crystal & symmetry & system & theory & remark & result & experiment \\
\hline
monoclinic Zr$_{3}$Sc$_{6}$SO$_{2}$ & C2/m & - & hybrid DFT (HSE06) & - & transverse sound velocity v$_{t}$ of the polycrystalline aggregate 3.309 km/s; Debye temperature from elastic constants 411.4 K & - \\
CeTiGe & P4/nmm & - & rMS-RPBEl & doubtful: it includes the strain energy of another functional's geometry & formation energy from the elements -0.59 eV atom⁻¹ & - \\
tetragonal PdRu$_{2}$Hf$_{3}$(101) slab & P4/mmm & 12.1 Å film & BEEF-vdW & doubtful: it includes the strain energy of another functional's geometry & specific surface energy 2.34 J m-2 & - \\
scotlandite (lead sulphite) & - & - & DFT (r2SCAN) & - & lattice parameter a 4.506 Å; b-axis lattice constant 5.341 Å; length of lattice vector c 6.352 Å; volumetric mass density 6.490 g cm⁻³; average nearest-neighbor distance ⟨d$_{NN}$⟩ 1.742 Å; conventional-cell β 106.0 deg & a = 4.542, b = 5.333, c = 6.413 Å (single crystal, X-ray diffraction, on the paper's own axes), density 6.456 g/cm³ (scotlandite, calculated from X-ray cell) \\